We ran revPBE on the (11-20) surface plane of CoAg (space group R-3m) (5.4 Å thin film) and found that its calculated E_gap is 0.00 eV.

We ran revPBE on the (110) surface plane of TaRuCoAl (space group P4mm) (8.8 Å thin film) and found that its calculated E_gap is 0.00 eV.

When the (100) surface plane of Ga5NP3As (space group Imm2) (7.5 Å thin film) is calculated with DFT-r2SCAN, the calculated E_gap is 0.77 eV.

We ran DFT-PBEsol on BaCaHfZrO6 (space group I-4) and found that its calculated E_gap is 3.93 eV.

When the (001) surface plane of rock-salt KH (16.8 Å thin film) is calculated with r2SCAN+D3(BJ) (remark: doubtful: the cell, or its vacuum, may be too small for this result), the calculated E_gap is 3.63 eV.

We ran DFT-PBE on an atomically thin sheet of SnPtS2Se2 (space group Pm) (3L) and found that its calculated E_gap is 0.59 eV.

We ran WC on the (11-20) surface of CdSnTe2 (space group R-3m) (6.7 Å film) and found that its calculated E_gap is 0.00 eV.

When the (110) surface plane of YPaO4 (space group I41/amd) (3.8 Å thin film) is calculated with r2SCAN0, the calculated E_gap is 5.71 eV.

When the (110) surface of Ba2PtH6 (space group Cmce) (8.2 Å film) is calculated with DFT-HSE06, the calculated E_gap is 2.96 eV.

When the (110) surface of SiO2 (space group I-4) (18.8 Å film) is calculated with HSE06@PBE, the calculated E_gap is 5.60 eV. Measurements on bulk SiO2 (phase not stated) find a band gap of 8.95 eV.

We ran PBE0 on cubic perovskite CsHgF3 and found that its calculated E_gap is 3.13 eV.

We ran DFT-PBEsol on the (110) surface of NbTaC2 (space group P4/mmm) (11.1 Å film) and found that its calculated E_gap is 0.00 eV.

We ran DFT-HSE06 on Ti2CTe2 (space group Fmmm) and found that its calculated E_gap is 0.00 eV.

We ran DFT-HSE06 on MgCdZn2O4 (space group Pm) and found that its calculated E_gap is 2.42 eV.

We ran DFT-PBEsol on the (100) surface plane of Sc5AlN6 (space group C2/m) (20.1 Å thin film) (remark: doubtful: the gap is so narrow that the bands may be crossed or inverted) and found that its calculated E_gap is 0.05 eV.

We ran HSE06@PBE on an atomically thin sheet of BiSbTe3 (space group C2/m) (number of layers: 1) and found that its calculated E_gap is 1.26 eV.

When galena (PbS) (space group Fm-3m) is calculated with DFT-PBEsol, the calculated E_gap is 0.21 eV. Experiment gives PbS (Fm-3m) a band gap of 0.4 eV (galena).

We ran DFT-HSE06 on NaBiTiSnO6 (space group R3) and found that its calculated E_gap is 3.50 eV.

We ran DFT (LDA) on SnSSe (space group C2/m) and found that its calculated E_gap is 0.49 eV. Measurements on SnSSe (alloy, P-3m1) find a band gap of 1.59 eV (nanostructure, diffuse reflectance).

We ran RPBE on the (100) surface plane of Li2GeO3 (space group Cmc21) (4.8 Å thin film) and found that its calculated E_gap is 3.79 eV. In the lab, bulk Li2GeO3 (Cmc21) shows an optical gap of 6.0 eV.

We ran PBE+D3(BJ) on an atomically thin sheet of ordered MoS1.5Te0.5 (space group P21/m) (number of layers: 1) and found that its calculated E_gap is 1.49 eV.

When an atomically thin sheet of SnGeS2Se2 is calculated with DFT-r2SCAN, the calculated E_gap is 0.57 eV.

We ran PBE0@PBE on P-AuBr and found that its calculated E_gap is 3.20 eV.

When the (010) surface plane of TaNbO5 (space group P21/m) (3.8 Å thin film) is calculated with DFT-r2SCAN, the calculated E_gap is 3.11 eV.